Simulation summary

HSE06@PBE predicts that trigonal ordered WS$_{1.5}$Se$_{0.5}$ [P3m1] has a calculated minimum direct band gap of 1.702 eV.
HSE06 predicts that trigonal ordered Si$_{0.5}$Ge$_{0.5}$ [P3m1] (-2% [0001] uniaxial strain) has a calculated minimum direct band gap of 1.322 eV.
PBE0@PBE gives orthorhombic GeSi$_{11}$ [Pmm2] a calculated minimum direct band gap of 1.879 eV.
HSE06@PBE gives a sheet of W2SSe3 a calculated minimum direct band gap of 2.058 eV.
HSE06@PBE gives monoclinic Pb$_4$HgS$_4$Se [Cm] a calculated minimum direct band gap of 1.365 eV.
PBE predicts that 2H-CuGaO$_2$ [P6$_3$/mmc] has a calculated minimum direct band gap of 1.448 eV. Experiment gives CuGaO2 (Pna21) an optical gap of 1.47 eV (at an unstated temperature, by diffuse reflectance, on a powder).
PBE gives cubic ordered Si$_{0.875}$Ge$_{0.125}$ [P$\bar{4}$3m] a calculated minimum direct band gap of 0.420 eV.
HSE06@PBE predicts that Mo4S5Se3 [Cm] (-3.6% biaxial strain in the (100) plane) has a calculated minimum direct band gap of 1.569 eV.